Q: What does RPBE give for delafossite CuScO2 [R-3m]?
A: The computed E_g^dir is 2.392 eV.
As measured, it has an optical gap of 3.88 eV (3-layer polytype, powder, UV-vis absorption spectra).

Task: estimate the GFN1-xTB (tight binding) result for rhombohedral SiGe [R-3m] (under biaxial strain of -1% in the (11-20) plane) (remark: without LO-TO splitting).
Answer: highest phonon wavenumber at q = 0 (without LO–TO splitting) 405 cm^-1
Measurements on Si0.5Ge0.5 (diamond-type random alloy, Fd-3m) find a highest zone-centre phonon of 490 cm⁻¹ (film, 300 K, Raman scattering).

Task: estimate the PBEsol result for orthorhombic Cd3ZnTe2Se2 [Amm2] (-2.4% [001] uniaxial strain).
Answer: mean atomic volume 29 Å^3/atom

Task: estimate the revPBE result for tetragonal Pb2SSe [P4/mmm].
Answer: energy relative to the C2/m phase 7.35 meV per atom

Q: What does SevenNet-l3i5 (machine-learned potential) give for LiCu3 [I4/mmm]?
A: The ΔH_f is 0.0 eV atom⁻¹.

Q: What does MACE-MPA-0 (machine-learned potential) give for Bi3Fe3S8 [R-3m]?
A: The mean atomic volume is 22 Å^3/atom.

Q: What does PBEsol give for rhombohedral LaCu2Si [R-3m]?
A: The ΔH_f is -0.4 eV atom⁻¹.

Task: estimate the PBEsol result for tetragonal BaSrO2 [P4/mmm] (at 12 GPa).
Answer: computed band-gap energy 1.5 eV

Task: estimate the PBE result for rhombohedral Ga4PAs3 [R3m] (-4.5% [0001] uniaxial strain).
Answer: mean atomic volume 22 Å^3/atom

Q: What does PBEsol give for a free-standing 2D crystal of InSbTe3 (-1.5% in-plane biaxial strain)?
A: The mean NN distance is 2.944 Å, the thickness between the outermost atoms is 7.182 Å, the shortest center-to-vertex distance in the In coordination polyhedron is 2.846 Å and the maximum first-shell In–neighbour separation r_max is 3.102 Å.

Q: What does PBE give for SnSiO4 [P21] (remark: doubtful: it includes the strain energy of another functional's geometry)?
A: The ΔH_f is -1.9 eV atom⁻¹.

Q: What does LDA give for β′-AuZn?
A: The elastic tensor component C44 is 60.50 GPa and the Hill-averaged Poisson ratio is 0.429.
In experiments on AuZn (Pm-3m), the C44 is 54.52 GPa (single crystal, ultrasonic pulse echo).

Q: What does LDA give for wilkmanite (Ni3Se4) [C2/m]?
A: The electronic density of states near the Fermi level (within about 0.2 eV) is 0.579 states/eV per atom.

Q: What does PET-OMat-S (machine-learned potential) give for monoclinic PtPdIr2Si4 [Pm] (remark: without LO-TO splitting)?
A: The highest phonon wavenumber at q = 0 (without LO–TO splitting) is 422 cm^-1.

Q: What does r2SCAN give for löllingite-type ruthenium diarsenide (under biaxial strain of +1% in the (001) plane)?
A: The strain energy E_s is 4.348 meV per atom and the average in-plane stress (tensile positive) is 4.037 GPa.

Task: estimate the MS2 result for trigonal InGa4AlP6 [P3m1] (remark: doubtful: it includes the strain energy of another functional's geometry).
Answer: ΔH_f -0.4 eV atom⁻¹

Q: What does PBE give for TiNiAl2 [I4/mmm] (+1.5% uniaxial strain along [001])?
A: The lattice constant a is 4.287 Å, the lattice constant c is 6.182 Å, the crystallographic density D_x is 4.692 g cm⁻³, the mean NN distance is 2.643 Å, the shortest center-to-vertex distance in the Ti coordination polyhedron is 2.643 Å and the maximum first-shell Ti–neighbour separation r_max is 2.643 Å.

Task: estimate the LDA result for hexagonal Pt2Sb3 [P63/mmc] (remark: doubtful: it includes the strain energy of another functional's geometry).
Answer: ΔH_f -0.2 eV atom⁻¹

Q: What does GFN1-xTB (tight binding) give for Rh (rhodium)?
A: The K_0 is 192 GPa.
In experiments on it, the bulk modulus is 282 GPa (298 K).

Task: estimate the r2SCAN result for rhombohedral Cd2TiSnO6 [R3] (under biaxial strain of -1% in the (0001) plane).
Answer: electron effective mass 0.36 m0

Task: estimate the PET-OMat-S+D3(BJ) (machine-learned potential) result for trigonal Sn2Ge2S7Se [P3m1] (remark: without LO-TO splitting).
Answer: highest phonon wavenumber at q = 0 (without LO–TO splitting) 379 cm^-1

Task: estimate the WC result for Ni6Ge2P [P-62m] (+1% biaxial strain in the (0001) plane).
Answer: electronic density of states near the Fermi level (within about 0.2 eV) 0.222 states/eV per atom

Q: What does PET-OMat-S (machine-learned potential) give for orthorhombic Al4P2AsSb [Pmm2] (biaxially strained by -3% in the (010) plane, cell otherwise fixed) (remark: without LO-TO splitting)?
A: The highest phonon wavenumber at q = 0 (without LO–TO splitting) is 428 cm^-1.

Task: estimate the PBE0@PBE result for tetragonal ZnSnO2 [P4mm].
Answer: computed band-gap energy 2.9 eV